Task: estimate the r2SCAN meta-GGA result for TiSiC2 (space group P3m1).
Answer: enthalpy of formation -0.29 eV/atom

Q: What does DFT (PBE) give for L12 MnPt3 (space group Pm-3m) (at 3 GPa)?
A: The D(E) averaged from about 0.2 eV below to about 0.2 eV above EF is 0.789 states/eV per atom, the mean Fermi velocity ⟨vF⟩ is 4.170 10⁵ m/s, the spin polarization near the Fermi level is 29.01 % and the largest on-site spin moment is 3.720 μ_B.
In experiments on MnPt3 (Pm-3m) at ambient pressure, the ordered moment is 3.6 μB (for Mn, 77 K, neutron diffraction with magnetization).

Task: estimate the r2SCAN meta-GGA result for orthorhombic RuB2 (+0.8% biaxial strain parallel to (001)).
Answer: calculated bandgap energy 0.00 eV
Experiment gives unstrained RuB2 (Pmmn) a band gap of 0 eV (a metal, no gap).

Q: What does DFT-LDA give for t-Se?
A: The average volume per atom is 23.0 Å3/atom.
In the lab, Se (P3221) shows a volume of 26.10 Å³/atom (diffraction).

Task: estimate the MACE-MPA-0 (machine-learned potential) result for Si3Fe (space group Fm-3m).
Answer: enthalpy of formation 0.27 eV/atom

Task: estimate the r2SCAN+rVV10 result for Ni2CuAg (space group F-43m).
Answer: calculated bandgap energy 0.00 eV

Q: What does DFT-LDA give for Lu2ScInN4 (space group I-4m2) (-2.25% biaxial strain parallel to (110))?
A: The calculated bandgap energy is 0.32 eV.

Q: What does DFT (PBE) give for CsCdF2I (space group Pmmm) (-1% biaxial strain parallel to (001))?
A: The strain energy per atom is 1.036 meV/atom and the average in-plane stress (tensile positive) is -0.640 GPa.